Crystal  Symmetry  System  Theory  Remark  Result  measured
zinc blende gallium antimonide  F-43m, No. 216  -  PBE+D3  -  G_VRH 30.26 GPa; isotropic Young's modulus in the Voigt–Reuss–Hill (VRH) scheme 75.00 GPa; c11 75.70 GPa; c12 34.10 GPa; c44 38.90 GPa; isotropic Poisson ratio (VRH) 0.239  shear modulus = 34.2 GPa (isotropic average of measured elastic constants), Young's modulus = 88 GPa (zincblende, isotropic polycrystal average), C11 = 88.5 GPa (cubic, 298 K), C12 = 40.33 GPa (single crystal, 293 K, ultrasonic), C44 = 43.16 GPa (298 K, ultrasonic wave velocities), Poisson's ratio = 0.3 (sphalerite)
Ba3ZrNb2O9  P4/mmm  -  DFT-PBE  -  density of states N(E) averaged over approximately E_F ± 0.4 eV 0.178 states/eV per atom  -
ZrSiC2  P63mc, No. 186  -  DFT-PBE  -  calculated E_g^dir 0.698 eV  -
w-BN  P63mc  +2% uniaxial strain along [0001]  DFT-PBEsol  -  strain energy E_s 7.114 meV atom⁻¹; uniaxial normal stress (compression negative) 19.45 GPa  -
MgCd2Zn3O6  Cm, No. 8  -3% strain applied along the [001] axis  DFT-PBEsol  -  calculated E_g^dir 0.461 eV  -
silica (SiO2)  P6322, No. 182  +1.5% biaxial strain parallel to (11-20)  Tersoff (force field)  -  strain energy E_s 2.041 meV atom⁻¹; direction-averaged in-plane stress σ_ip (positive for tension) 2.705 GPa  -
Sr6CN2S  P4/mmm, No. 123  -  PET-OMAD-S (machine-learned potential)  without LO-TO splitting  highest Γ-point phonon frequency 487 cm-1  -
ScSbSeTe2  P21/m, No. 11  -  TASK  -  calculated energy gap 1.39 eV  -
dihafnium nitride (Hf2N)  P42/mnm, No. 136  -  DFT (LDA)  -  ΔE_f -1.55 eV/atom  -
wurtzite gallium arsenide  -  -1.5% strain applied along the [11-20] axis  PET-MAD-S 1.6 (machine-learned potential)  -  strain energy E_s 1.750 meV atom⁻¹; uniaxial normal stress (compression negative) -1.659 GPa  -
Co6HgSn  R-3m, No. 166  -  DFT-PBEsol  -  average volume per atom 12.7 Å^3/atom  -
Hf3ZrSe8  -  sheet, +6% uniaxial strain along a shortest lattice vector, other dimensions held  HSE03  -  calculated E_g^dir 1.256 eV  -
LiInSe2  P-4m2  -  DFT-PBEsol  -  bulk modulus 36 GPa  -
Cr3CoPdNi  P4mm, No. 99  -  DFT-PBE  doubtful  density of states N(E) averaged over approximately E_F ± 0.2 eV 1.265 states/eV per atom; DOS spin polarization near E_F 10.19 %; maximum local spin moment 2.369 μ_B  -
CsLuHf2O6  Pmm2, No. 25  -  DFT-PBEsol  -  calculated E_g^dir 4.192 eV  -
W4SSe6Te  Cm, No. 8  -0.75% biaxial strain parallel to (100)  GFN1-xTB (tight binding)  doubtful  average electron effective mass 0.55 m0  -
SnS  -  sheet, +3% biaxial strain in its plane  DFT (LDA)  -  avg. NN distance r_NN 2.537 Å; thickness d from the bottommost to the topmost atom 2.752 Å; distance from sulfur to the closest atom in its first coordination shell 2.537 Å; maximum distance from S to its first-shell neighbors 2.744 Å  -
ordered Ga0.5Al0.5P  Cm, No. 8  -  PBEsol+D3  -  average volume per atom 20.3 Å^3/atom  -
NaNbO3  R3m  -  rSCAN  -  average electron effective mass 0.77 m0  -
Cd4CCl4  I4/mmm  -  WC  -  average electron effective mass 0.12 m0  -
CoVF5  C2/c, No. 15  -  PBE+U  -  ΔE_f -2.82 eV/atom  -
ordered Hg0.5Cd0.5Se  P3m1, No. 156  -  DFT-PBEsol  -  ΔE_f -0.37 eV/atom  -
CuNbO3  R-3c  at 6 GPa  DFT-PBEsol  -  average volume per atom 10.6 Å^3/atom  CuNbO3 (C2/m) at ambient pressure: volume = 13.54 Å³/atom (diffraction)
Cs3BrI2  P4/mmm, No. 123  +1% biaxial strain parallel to (001)  MACE-MPA-0 (machine-learned potential)  -  lowest zone-center optical phonon frequency (negative if imaginary) 18.13 cm-1  -